## rock-salt PbSe, +1.6% uniaxial strain along [110], other dimensions held
mBJ results
calculated lowest direct band-gap energy E_dir: 0.899 eV
experiment: unstrained PbSe (rocksalt, Fm-3m): smallest direct gap 0.29 eV (300 K, direct)

## AlGa2YN4 (Pm, No. 6), -1.6% biaxial strain in the (001) plane
PBEsol results
calculated lowest direct band-gap energy E_dir: 2.224 eV

## Au3AsS3 (R3m, No. 160)
HSE06@PBE results
calculated lowest direct band-gap energy E_dir: 1.696 eV

## Sn5MgO6 (P4mm, No. 99), +3% biaxial strain in the (001) plane, other dimensions held
LDA results
calculated lowest direct band-gap energy E_dir: 1.471 eV

## 3R-GaSe
GW (G0W0@PBE) results
calculated lowest direct band-gap energy E_dir: 1.752 eV
experiment: band gap 2.01 eV (295 K, photoluminescence peak)

## Tl2TeCl6 (Fm-3m, No. 225), +2% uniaxial strain along [001], other dimensions held
GW (G0W0@PBE) results
calculated lowest direct band-gap energy E_dir: 3.699 eV

## brownmillerite In2Sr2O5
HSE06@PBE results
calculated lowest direct band-gap energy E_dir: 2.291 eV

## AlGaN2 (P3m1, No. 156)
LAK results
calculated lowest direct band-gap energy E_dir: 3.473 eV

## cubic SnCsBr3, +2.4% biaxial strain in the (001) plane, other dimensions held
HSE06 results
calculated lowest direct band-gap energy E_dir: 1.262 eV

## open-framework Si (Si24)
HSE06@PBE results
calculated lowest direct band-gap energy E_dir: 1.114 eV
experiment: smallest direct gap 1.39 eV (powder, optical absorption edge)

## ZnCd3Se4 (P21, No. 4)
r2SCAN+D4 results
calculated lowest direct band-gap energy E_dir: 1.215 eV

## MgCdS2 (P-6m2, No. 187)
HSE06 results
calculated lowest direct band-gap energy E_dir: 2.065 eV

## Ag2O3 (Fdd2)
PBE results
calculated lowest direct band-gap energy E_dir: 0.579 eV

## HfSnS3Se (P3m1)
HSE06@PBE results
calculated lowest direct band-gap energy E_dir: 2.289 eV

## MgSiAs2 (Pna21, No. 33), on the lattice of MgSiP2
GLLB-SC results
calculated lowest direct band-gap energy E_dir: 2.648 eV
experiment: unstrained MgSiAs2 (I-42d): band gap 1.83 eV

## TaNaS3 (Cc, No. 9), at 2 GPa
optB88-vdW results
calculated lowest direct band-gap energy E_dir: 0.270 eV

## ZnHg2Cd2Te5 (R3m, No. 160)
r2SCAN results
calculated lowest direct band-gap energy E_dir: 0.355 eV

## aurivilliusite (Hg2OI), +0.8% uniaxial strain along [100]
LDA results
calculated lowest direct band-gap energy E_dir: 0.975 eV

## Ti2SrBaO6 (Amm2, No. 38)
PBE+U results
calculated lowest direct band-gap energy E_dir: 2.808 eV
experiment: Ti2SrBaO6 (alloy, Pm-3m): smallest direct gap 3.96 eV (film, optical transmittance)

## GeSi4C5 (R3m, No. 160), on the lattice of SnSi4C5
HSE06+D3(BJ)-ATM results
calculated lowest direct band-gap energy E_dir: 3.648 eV

## ZrTi3O8 (P-4m2, No. 115)
TPSS results
calculated lowest direct band-gap energy E_dir: 2.632 eV

## rock-salt MgSe (Fm-3m)
PBE results
calculated lowest direct band-gap energy E_dir: 2.404 eV
experiment: MgSe (zinc blende, F-43m): band gap 4.05 eV (300 K)

## LuLaO3 (P3m1, No. 156), on the lattice of LaScO3
HSE03 results
calculated lowest direct band-gap energy E_dir: 5.710 eV
experiment: LuLaO3 (Pnma): optical gap 5.6 eV (at an unstated temperature, on a single crystal)

## 2H-SiC (P63mc, No. 186), started as wurtzite
GW (G0W0@PBE) results
calculated lowest direct band-gap energy E_dir: 4.973 eV
experiment: SiC (cubic, F-43m): smallest direct gap 6.0 eV (300 K)

## TaAu3S2Te2 (Cmm2, No. 35)
SCAN results
calculated lowest direct band-gap energy E_dir: 1.259 eV

## zinc-blende SiGe (F-43m), at 2 GPa
HSE06@PBE results
calculated lowest direct band-gap energy E_dir: 3.033 eV

## AlGa2N3 (Cc), -1.5% uniaxial strain along [100]
PBE0@PBE results
calculated lowest direct band-gap energy E_dir: 4.472 eV
experiment: AlGa2N3 (alloy, P63mc): band gap 4.09 eV (film, photoluminescence peak)

## MgK2F2Cl2 (I4/mmm, No. 139)
PBE0@PBE results
calculated lowest direct band-gap energy E_dir: 7.556 eV

## Hf2N2Se (P-3m1, No. 164)
TPSS results
calculated lowest direct band-gap energy E_dir: 1.882 eV

## SnGe3O8 (C2/m, No. 12)
HSE06@PBE results
calculated lowest direct band-gap energy E_dir: 3.407 eV

## WMo2S6, sheet, +0.8% biaxial strain in its plane
PBEsol results
calculated lowest direct band-gap energy E_dir: 1.718 eV

## BaSrZrSnO6 (F-43m)
LDA results
calculated lowest direct band-gap energy E_dir: 4.192 eV